* wurtzite GaN (P63mc): AM05 calculated band gap 1.89 eV; vs measured: band gap 3.44 eV (direct)
* hexagonal diamond Si: HSE06 calculated band gap 1.08 eV; vs measured: band gap 1.2 eV (4-layer polytype, optical transmission)
* CSi5 (P-6m2), -0.5% (0001) biaxial strain: PBEsol calculated band gap 0.00 eV
* Ge3N4 (P63/m), at 20 GPa: PBEsol calculated band gap 3.04 eV
* W2MoSi6 (C222), +2% (001) biaxial strain: PBE calculated band gap 0.00 eV
* InOBr (Pmmn), +4.5% [010] uniaxial strain: HSE06@PBE calculated band gap 2.84 eV
* YNbO4 (I41/a), fixed LaNbO4 cell: PBE calculated band gap 3.82 eV; vs measured: unstrained YNbO4 (C2/c): band gap 4.4 eV (transmittance)
* ScY2AlO6 (P-6m2): PBEsol calculated band gap 3.06 eV
* HfTe2 (P-3m1), +2% (0001) biaxial strain: PBE+D3(BJ) calculated band gap 0.00 eV
* Ga3AlN4 (Amm2): GW (G0W0@PBE) calculated band gap 3.37 eV; vs measured: Al0.25Ga0.75N (alloy, amorphous): optical gap 4.1 eV (film, from transmission cutoff near 300 nm, UV-visible transmission)
* RuTaO4 (Cmmm): LDA (VWN) calculated band gap 0.00 eV
* cubic perovskite CsGeI3: HSE06@PBE calculated band gap 0.84 eV; vs measured: CsGeI3 (R3m): band gap 1.6 eV
* pyrochlore Lu2Hf2O7 (Fd-3m): LDA calculated band gap 2.55 eV
* In2Hf2O7 (C2/m), +2.25% shear, axes [010] and [100]: LDA calculated band gap 2.41 eV
* CsCl-type SiRu (Pm-3m): TPSS calculated band gap 0.00 eV; vs measured: SiRu (P213): band gap 0.26 eV (electrical transport)
* Al2AsPO8 (I-4), +2.4% (001) biaxial strain: PBEsol+D3(BJ) calculated band gap 4.65 eV